Simulation summary

TM predicts that Cr3Hf2N7Ti2 (R3m, No. 160) has a theoretical band gap of 0.00 eV. r2SCAN meta-GGA predicts that AlPd6Ta (P4/mmm, No. 123) (+1% [001] uniaxial strain) has a cell volume per atom of 14.9 Å³ per atom. SCAN0 predicts that Ag2SiTe4Zn (I-4, No. 82) has a theoretical minimum direct energy gap of 2.399 eV. HSE06+D3 predicts that C7H4Br2O (P2_1/m, No. 11) (biaxially strained by +3% in the (010) plane) has a cell volume per atom of 13.9 Å³ per atom. As measured, unstrained C7H4Br2O (P21/m) has a volume of 12.96 Å³/atom (123 K, diffraction). r2SCAN meta-GGA predicts that Mn4N (Pm-3m) has an electronic DOS in a window of about ±0.2 eV centered on the Fermi energy of 0.853 states/eV per atom, a spin polarization around the Fermi energy of -64.04 % and a maximum atom-resolved spin moment of 3.968 μB. As measured, it has an ordered moment of 0.9 μB (for Mn, face-centre site). HSE06 hybrid DFT gives NiAgPd2In2 (P3m1) (+2% biaxial strain in the (11-20) plane, other dimensions held) an electronic DOS in a window of about ±0.2 eV centered on the Fermi energy of 0.339 states/eV per atom, an energy relative to the unstrained structure of 10.33 meV per atom and a mean biaxial stress (tension positive) of 4.832 GPa. DFT (PBEsol) predicts that Cu4NiSn (C2, No. 5) has a cell volume per atom of 12.7 Å³ per atom. PET-OMat-S (machine-learned potential) predicts that ordered Y2Si0.5Ge0.5Te (Cmmm, No. 65) has a compression modulus of 65 GPa. HSEsol+SOC predicts that Sn3Se2Te4 (P-3m1) has a theoretical band gap of 0.00 eV. r2SCAN meta-GGA gives Br3Rb2Tl (Immm, No. 71) (remark: doubtful) an electron effective mass of 0.66 mₑ. DFT (PBEsol) predicts that AuO6Sb3 (P2/m, No. 10) (remark: doubtful: the gap is so narrow that the bands may be inverted) has an electron effective mass of 0.93 mₑ. DFT-LDA gives Sn3GeSi8 (Cm) (-0.75% uniaxial strain along [001]) an electronic DOS in a window of about ±0.4 eV centered on the Fermi energy of 0.090 states/eV per atom, an energy relative to the unstrained structure of 0.413 meV per atom and a uniaxial tensile stress (negative in compression) of -0.773 GPa. HSE06@PBE gives Ge2SeSnTe2 (Cm, No. 8) a theoretical minimum direct energy gap of 0.702 eV. PBEsol+DMFT predicts that VWS3Se (R3m) (on the lattice of NbWS3Se) has a theoretical band gap of 0.00 eV. DFT (PBEsol) gives BaNb5O8 (P4/m, No. 83) a formation energy from the elements of -2.58 eV per atom. r²SCAN+rVV10 predicts that Te5Zr (Cmcm, No. 63) (remark: doubtful: it includes the strain energy of another functional's geometry) has a formation energy from the elements of -0.57 eV per atom.